Calculated properties

As1 Mg1 Pt1 (F-43m) was studied in r²SCAN, where its mean atomic volume equals 18.5 Å³ per atom.
Within vdW-DF3-opt2, SrH (P4/nmm) is found to have a net magnetic moment μ of 0.00 μB per atom.
B4 Nb1 Ti1 (P6/mmm) was studied in PBEsol, where its ρel-ph (T = 300 K, lowest-resistivity direction) equals 5.24 μΩ cm, its electrical resistivity anisotropy ratio (max/min) equals 1.04, its electron-phonon resistivity at 77 K in the Ziman approximation equals 0.23 μΩ cm, its phonon-limited TCR at room temperature equals 0.51 % per K, its τ_Drude(300 K) equals 20.3 fs and its Drude plasma frequency ωp from PBEsol equals 6.73 eV.
Within r²SCAN, Ir1 Lu2 Si1 Te1 (P63/mmc) is found to have a net magnetic moment μ of 0.00 μB per atom.
cadmium orthosilicate (Cd2SiO4) (I-4) was studied in HSE06, where its formation energy from the elements equals -1.84 eV/atom.
Ba2 O6 Sn1 Ti1 (P4mm) was studied in r²SCAN, where its net magnetic moment μ equals 0.00 μB per atom.
Within r²SCAN, Mg2 N1 O2 Sc1 (I4/mmm) is found to have a net magnetic moment μ of 0.00 μB per atom.
Experiment gives Ga2Se3 (phase not stated) a band gap of 1.9 eV. Within HSE06, digallium triselenide (Ga2Se3) (C222) is found to have a calculated band gap of 1.67 eV.
Measurements on Bi2Te3 (R-3m) find a formation enthalpy of -79.21 kJ/mol (powder, 298 K, EMF of concentration cells). bismuth(III) telluride (Bi2Te3) (R3m) was studied in HSE06+D3, where its formation energy from the elements equals -0.24 eV/atom.
Within r²SCAN, Cu1 Ir2 Te4 (P2/m) is found to have a formation energy from the elements of -0.22 eV/atom.
H6 Pt1 Rb2 (Fm-3m) was studied in r²SCAN, where its calculated band gap equals 4.41 eV.
In the lab, ZrSiO4 (I41/amd) shows a band gap of 6.5 eV (body-centred tetragonal, approximate). Within HSE06, zirconium orthosilicate (ZrSiO4) (I41/amd) is found to have a calculated band gap of 6.45 eV.